crystal, symmetry, system, theory, average volume per atom [Å³/atom], expt.
rhombohedral ordered Cd₀.₅Hg₀.₅S, R3m, uniaxial strain ε = +0.5% along [112̄0], Stillinger-Weber (force field), 25.0, -
α-quartz germanium(IV) oxide, P3₁21, ε_biax = -1.2% in the (0001) plane, PET-MAD-S 1.6+D3(BJ) (machine-learned potential), 13.1, unstrained GeO2 (P3221): volume = 13.53 Å³/atom (diffraction)
CuPt-ordered In₀.₅Ga₀.₅P, -, at a pressure of 0.5 GPa, GGA-PBEsol, 22.6, -
auricupride (AuCu₃), -, ε_biax = +1.6% in the (001) plane, PET-OMat-S (machine-learned potential), 13.5, unstrained AuCu3 (Pm-3m): volume = 13.08 Å³/atom (diffraction)
Cu2ZnSnS4, I-4, +4.5% uniaxial strain along [100], GGA-PBE, 20.7, "unstrained Cu2ZnSnS4 (I-4): volume = 20.02 Å³/atom (293 K, diffraction)"
HfZrO4, R-3m, -, MACE-MPA-0 (machine-learned potential), 11.2, -
trigonal NiAgAl₃, P3m1, ε_biax = +1.2% in the (0001) plane, PET-OMAD-S (machine-learned potential), 15.6, -
hexagonal LiHgSi₁₂, P6/mmm, -, GGA-PBE, 30.2, -